DFT results

SCAN predicts that cubic ordered FeSi0.25Ge0.75 (Im-3m, no. 229) has a formation energy from the elements of 0.00 eV per atom.
r2SCAN+SOC predicts that orthorhombic BaCu2HfSe4 (I222, no. 23) has a harmonic mean of the directional hole effective masses of 0.596 m_e.
r2SCAN+SOC predicts that a trigonal RbLiTeCl6(11-20) slab (P312, no. 149) (d_slab = 6.6 Å) (remark: doubtful: it includes the strain energy of another functional's geometry) has a surface energy σ of 0.21 J m-2.
r2SCAN+D3(BJ) gives Ti replacing vanadium (Ti_{V}) in orthorhombic VAl4O7 (Cmcm, no. 63) (substitution level 1/4) a net spin magnetization integrated over the cell of 11 μB and a maximum local spin moment of 2.411 μB.
HSE gives V substituting for Te in TeO3 (R-3c) (1 in 8) (remark: doubtful: the run may have ended in a false, metastable or unconverged electronic or spin state) a computed maximum gap around the Fermi energy of 2.706 eV and a computed energy gap between occupied and unoccupied states of 0.000 eV. In experiments on undoped TeO3 (VF3-type rhombohedral (phase I, beta-TeO3), R-3c), the band gap is 3.25 eV (powder).
r²SCAN predicts that neutral antisite Pd on the As sublattice (Pd_{As}) in cubic Pd2CuAs (Fm-3m, no. 225) (supercell size: 32 atoms, reference: pure elements) (remark: doubtful) has an energy of formation of 0.06 eV.
HSE predicts that monoclinic Mg2Ag4SnGeSe8 (C2, no. 5) has a harmonic mean of the directional hole effective masses of 0.405 m_e and a median optical transition energy E_med of 5.553 eV.
HSE12s predicts that a tetragonal Ba2AuO4(001) slab (I4/mmm, no. 139) (d_slab = 6.4 Å) has a D(E) averaged from about 0.2 eV below to about 0.2 eV above E_F of 0.047 states/eV per atom.